CaCu2SnSe4 (I-4) by MACE-MPA-0 (machine-learned potential) (remark: without LO-TO splitting) → highest optical phonon frequency at Γ 208 cm⁻¹
PbCdSe2 (Cm), fixed PbCdS2 cell by PBEsol → hole effective mass (harmonic mean over directions) 0.639 mₑ
Pt6ZnSn (P4/mmm) by PET-OMat-S (machine-learned potential) → Hill-averaged shear modulus GH 52.53 GPa, Young's modulus E in the Hill approximation 144.8 GPa, second-order elastic constant C11 281.3 GPa, second-order elastic constant C12 139.8 GPa, second-order elastic constant C13 176.4 GPa, second-order elastic constant C33 239.7 GPa
TaMo3 (Pm-3n) by TPSS → electronic density of states near the Fermi level (within about 0.2 eV) 0.869 states/eV per atom
Sn3C (R3m) by MACE-MPA-0 (machine-learned potential) → V/N 24 Å³/atom
AuAg3Sn4 (C2/m) by r2SCAN → theoretical electronic band gap 0.0 eV
Mg3Zn4O7 (Imm2) by rigid-ion Morse (force field) → Hill-averaged shear modulus GH 34.39 GPa, Young's modulus E in the Hill approximation 95.25 GPa, Poisson's ratio (Voigt–Reuss–Hill average) 0.385, longitudinal sound velocity vl (polycrystalline) 6.411 km s⁻¹, polycrystalline shear wave velocity 2.775 km s⁻¹, Debye temperature ΘD from the average sound velocity 409.3 K
scandium sesquioxide (R3m) by PBEsol → V/N 12 Å³/atom; vs expt.: Sc2O3 (Ia-3): volume 11.80 Å³/atom (diffraction)
Li2ScInO4 (I-4m2) by PBEsol → theoretical electronic band gap 3.0 eV
B-ditantalum pentoxide by LDA → formation energy from the elements -3.3 eV/atom; vs expt.: Ta2O5 (phase not stated): formation enthalpy -486 kcal/mol (298 K)
Ti2MoN3 (P-3m1) by optB86b-vdW (remark: doubtful: it includes the strain energy of another functional's geometry) → formation energy from the elements -1.4 eV/atom
lead tin tetrafluoride (C2221), +2% (010) biaxial strain by PBEsol → V/N 18 Å³/atom
SnPtSe4 (P2/m), -0.5% biaxial strain in the (100) plane by LDA → theoretical electronic band gap 0.3 eV
anatase titanium(IV) oxide, under uniaxial strain of +1% in the [110] direction by Buckingham (force field) (remark: without LO-TO splitting) → highest optical phonon frequency at Γ 821 cm⁻¹; vs expt.: unstrained TiO2 (anatase, I41/amd): highest zone-centre phonon 639 cm⁻¹ (powder, Raman)
La2Sb (I4/mmm) by PBE → electronic density of states near the Fermi level (within about 0.2 eV) 1.316 states/eV per atom
MgCd4Zn3O8 (Pm), under uniaxial strain of -2.4% in the [001] direction by HSE06@PBE → theoretical electronic band gap 1.8 eV